We ran r2SCAN+U on a (001)-oriented surface of Ba6Mo5O20(BO3) in No. 2 (on: anion) and found that its anion-site hydrogen adsorption energy ΔE_ads is -2.21 eV.

We ran HISS on MgC2 in P42/mnm and found that its theoretical HISS band gap is 4.29 eV and its theoretical HISS minimum direct gap minus fundamental gap is 0.14 eV.

We ran HSE06 hybrid DFT on HgSbF7 in No. 62 and found that its theoretical energy band gap is 3.95 eV.

We ran r2SCAN meta-GGA on interstitial He in Ni3Rh3GeAs3 in P-6m2 (remark: in a cell of 20 atoms) and found that its E_b of one added He atom is -0.46 eV and its relaxation volume of one He interstitial is 1.8 Å³.

We ran r2SCAN meta-GGA on Na4Nb2S11 in No. 5 and found that its theoretical energy band gap is 1.92 eV.

We ran DD-RSH-CAM with spin-orbit coupling on W3TeS5 in No. 189 and found that its theoretical energy band gap is 1.10 eV.

We ran r2SCAN+D4 on Ge3TeSe2 in No. 156 and found that its energy barrier for interlayer sliding is 15.25 meV/Å².

When a (221)-oriented surface of L12 MgPt3 is calculated with r2SCAN+rVV10, the workfunction is 4.72 eV.

When Ca2Pt4Ge3 in No. 64 is calculated with r2SCAN meta-GGA, the magnetic moment is 0.00 μB per atom.

When a (100)-oriented surface of aluminum phosphide in No. 136 is calculated with band alignment in G0W0 (on r2SCAN's bands), the G₀W₀ ionisation potential (IP) is 6.77 eV and the one-shot GW electron affinity at the most stable facet is 3.88 eV.

We ran r2SCAN meta-GGA on MgZrN2 in No. 141 and found that its bulk modulus K is 198 GPa.

We ran r2SCAN meta-GGA on LiScMg7Zn in No. 129 (remark: the magnetic order is undecided) and found that its largest atomic magnetic moment is 0.35 μB, its magnetisation μ_0M is 0.04 T, its abs(P(E_F)) is 2 % and its lowest energy among non-FM spin configurations, referenced to FM is 0.0 meV per magnetic atom.

We ran r2SCAN+rVV10 on Ca3PdAu2Sn3 in No. 189 and found that its volume is 22.8 Å3/atom.

When a (001)-oriented surface of Sr2PdO3 in No. 71 is calculated with r2SCAN+rVV10, the IP is 3.00 eV.

When the (110) surface of CsBa2Sr4Ca2H5S6 in I4/mmm is calculated with r2SCAN meta-GGA, the surface energy per unit area is 0.42 J m⁻².

When Sr2Cd(PO4)2 in No. 146 is calculated with r2SCAN meta-GGA, the volume is 12.3 Å3/atom.

Experiment gives SrS (Fm-3m) a bulk modulus of 58 GPa (powder). When B1 strontium sulfide is calculated with r2SCAN+rVV10, the bulk modulus K is 54 GPa.

We ran r2SCAN meta-GGA on CrNb4V2SiO20 in No. 81 and found that its volume is 12.9 Å3/atom.

When Ti5Os2O2 in No. 139 is calculated with r2SCAN meta-GGA, the volume is 12.7 Å3/atom.

We ran r2SCAN meta-GGA on wurtzite-derived BeCN2 and found that its magnetic moment is 0.00 μB per atom.

We ran r2SCAN+rVV10 on a (301)-oriented surface of ordered BaCd0.5Zn0.5Te2 in No. 121 and found that its surface energy per unit area is 0.52 J m⁻².

When Ca3Mg2Cu2As4 in No. 164 is calculated with HSE06 hybrid DFT, the theoretical energy band gap is 0.92 eV.

When B17PN18 in P-6m2 is calculated with HSE06+D3, the volume is 10.1 Å3/atom.

When Mo8Si15Sb in P4mm is calculated with r2SCAN meta-GGA, the ρ is 6.59 g/cc, the ΔE vs. competing phases is 75 meV atom⁻¹, the cohesive energy E_c is 5.27 eV per atom and the N(E_F) is 0.14 per eV per atom.

When NaNdS2 in R-3m is calculated with r2SCAN meta-GGA, the bulk modulus K is 45 GPa.

We ran r2SCAN+rVV10 on HgSn4Se4 in No. 12 and found that its modulus of rigidity is 13 GPa and its Young's modulus E is 32 GPa.

We ran r2SCAN+rVV10 on Y5Zr2BCl12 in No. 2 and found that its ρ is 3.66 g/cc, its ΔE vs. competing phases is 74 meV atom⁻¹, its cohesive energy E_c is 4.97 eV per atom and its N(E_F) is 0.21 per eV per atom.

When CaPbI4 in No. 12 is calculated with r2SCAN+rVV10, the modulus of rigidity is 8 GPa and the Young's modulus E is 19 GPa.

We ran HSE06 hybrid DFT on TiSi2O6 in No. 61 and found that its theoretical energy band gap is 5.18 eV.

We ran DFT (PBEsol) on SrMgRuSi2 in No. 129 and found that its magnetic moment is 0.00 μB per atom.

We ran r2SCAN+rVV10 on HgMoTe2 in No. 194 and found that its bulk modulus K is 34 GPa.

When K3BiSe3 in No. 198 is calculated with an optimally tuned hybrid (PBE-based, with a spin-orbit correction), the theoretical E_g^dir − E_g (optimally tuned hybrid) is 0.00 eV.